Simulation summary

hexagonal TaTi₂C (space group P6₃/mmc); MACE-MPA-0 (machine-learned potential); heat of formation -0.47 eV/atom
monoclinic CsNaTeBr₄Cl₂ (space group C2); r2SCAN meta-GGA (remark: without LO-TO splitting); top zone-centre optical mode 250 1/cm
monoclinic Ag₂ZnSiO₄ (space group Pc), -1% uniaxial strain along [001]; SG4; strain-induced change in total energy 0.160 meV per atom; uniaxial tensile stress (negative in compression) -0.384 GPa
SrSn2Br5Cl (space group Cm), on the lattice of SrPb2Br5Cl; r2SCAN meta-GGA (remark: without LO-TO splitting); top zone-centre optical mode 183 1/cm
zircon-type BiVO₄, +1.5% biaxial strain in the (001) plane; vdW-DF-cx; volume 15.0 Å³ per atom [measured: unstrained BiVO4 (I41/amd): volume = 14.63 Å³/atom (diffraction)]
hexagonal InGaBP₃ (space group P6₃mc); GAM; wavenumber of the lowest-lying optical phonon at the Brillouin zone centre (negative if imaginary) 44.87 1/cm
trigonal Ga₃BN₃As (space group P3m1); DFT (PBEsol); D(E) averaged from about 0.2 eV below to about 0.2 eV above EF 0.125 states/eV per atom
rhombohedral KIO₃ (space group R3m); PET-OMAD-S (machine-learned potential) (remark: without LO-TO splitting); top zone-centre optical mode 633 1/cm
Ca2HfNbN4 (space group P2/m); MACE-MPA-0 (machine-learned potential) (remark: without LO-TO splitting); top zone-centre optical mode 576 1/cm
monoclinic Sr₂P₂O₇ (space group C2/m), +3.38% shear strain between [001] and [010]; r2SCAN+D4; strain-induced change in total energy 1.524 meV per atom; τ_shear 0.996 GPa
hexagonal BaPtCu (space group P6̄m2); DFT (PBEsol); heat of formation -0.39 eV/atom
In2AlGaS4 (space group I-42m); r2SCAN meta-GGA; wavenumber of the lowest-lying optical phonon at the Brillouin zone centre (negative if imaginary) 52.36 1/cm
hexagonal InZrAg (space group P6₃/mmc); DFT (PBEsol); D(E) averaged from about 0.2 eV below to about 0.2 eV above EF 0.728 states/eV per atom; GH 56.65 GPa; Young's modulus (Voigt–Reuss–Hill average) 145.2 GPa; C11 207.3 GPa; C12 84.72 GPa; C13 65.38 GPa
tetragonal In₂PtAg (space group P4/mmm); r2SCAN meta-GGA (remark: doubtful); average electron speed at the Fermi level 10.81 10⁵ m/s
tetragonal CoIrPt₈ (space group P4/m); OFR2; D(E) averaged from about 0.4 eV below to about 0.4 eV above EF 1.230 states/eV per atom; degree of spin polarisation around EF -7.11 %; maximum local spin moment 2.106 μ_B; CoPt₄–IrPt₄ mixing energy (I4/m endmembers as reference) -9.676 meV per atom
tetragonal Cs₂MoF₅ (space group P4/mmm), +1.5% biaxial strain in the (001) plane, other dimensions held; DFT-LDA (remark: not the ground state); net magnetization 0.38 μB per atom
ZrCoGe2Si2 (space group R3m); r2SCAN meta-GGA; D(E) averaged from about 0.2 eV below to about 0.2 eV above EF 0.262 states/eV per atom; free-carrier plasma energy averaged over all directions 3.960 eV; intraband plasma energy for polarisation parallel to the basal plane 3.722 eV; intraband plasma frequency ωp (E ∥ c) 4.398 eV; direction-averaged ρλ 19.73 10⁻¹⁶ Ω m²; ab-plane ρ × λ 21.95 10⁻¹⁶ Ω m²
tetragonal Al₂Se₅ (space group I4/m); DFT-LDA; static dielectric constant ε0 19.8
Mn2CoAl (space group F-43m), +4.5% shear strain between [110] and [001]; CHGNet 0.3.0 (machine-learned potential) (remark: without LO-TO splitting); top zone-centre optical mode 316 1/cm
cubic ScTaAl₄ (space group F4̄3m); r2SCAN meta-GGA (remark: without LO-TO splitting); top zone-centre optical mode 535 1/cm
cubic Ca₂AlTaO₆ (space group Fm3̄m); DFT (PBEsol); B0 188 GPa
trigonal VMoSi₂C₄ (space group P3m1); PET-OMat-S (machine-learned potential); GH 83.42 GPa; Young's modulus (Voigt–Reuss–Hill average) 220.0 GPa; C11 327.8 GPa; C12 119.8 GPa; C13 134.6 GPa; C33 397.6 GPa
tetragonal Rb₂Mg₂PSb (space group P4mm); BLYP; B0 18 GPa
tetragonal CrPt₅ (space group P4/mmm); HSE06 hybrid DFT; volume 15.0 Å³ per atom